Ti3GeO (Cmcm)
functional: r2SCAN meta-GGA
shear modulus: 86 GPa
Young's modulus: 223 GPa

cubic Laves phase UOs2
functional: r2SCAN meta-GGA
formation energy: -0.14 eV/atom

zircon-type ZrSiO4, temperature: 300
functional: HSE06 hybrid DFT
lattice thermal conductivity in its best direction at 300 K by the Boltzmann equation in HSE06: 23.73 W/(m K)
mean lattice thermal conductivity with one isotope of each element at 300 K by the Boltzmann equation in HSE06: 21.25 W/(m K)
share of the heat-carrying phonons' scattering that is by four-phonon collisions at 300 K by the Boltzmann equation in HSE06: 3.7 %
free path beyond which half of the heat is carried at 300 K by the Boltzmann equation in HSE06: 50.5 nm
lattice thermal conductivity along a at 300 K by the Boltzmann equation in HSE06: 19.41 W/(m K)
lattice thermal conductivity along b at 300 K by the Boltzmann equation in HSE06: 19.41 W/(m K)
measured: thermal conductivity 0.0401 W/(cm K) (zircon, single crystal, in the basal plane, 318.7 K, natural crystal with some impurity)

CaYC2 (Cm)
functional: a learned potential, on a structure that the potential relaxed and DFT didn't
volume by a learned potential, on a structure that it relaxed and DFT didn't: 20.21 Å³ per atom
formation energy by a learned potential, on a structure that it relaxed and DFT didn't: -0.153 eV per atom
energy above rivals by a learned potential, on a structure that it relaxed and DFT didn't: 192 meV per atom

NiPd3O4 (nickel palladium oxide) (Pmmm)
functional: r2SCAN+U
net magnetic moment: 0.00 μB/atom

VO2Cl (Pnma), (100) surface
functional: r2SCAN+rVV10
ionization energy: 8.45 eV

C40 TaSi2 (P6422)
functional: r2SCAN meta-GGA
shear modulus: 157 GPa
Young's modulus: 373 GPa
measured: shear modulus 151 GPa (295 K, resonant ultrasound spectroscopy), Young's modulus 357 GPa

KMgAsO4 (P63), (11-20)-oriented surface
functional: r2SCAN meta-GGA
surface energy: 0.77 J/m2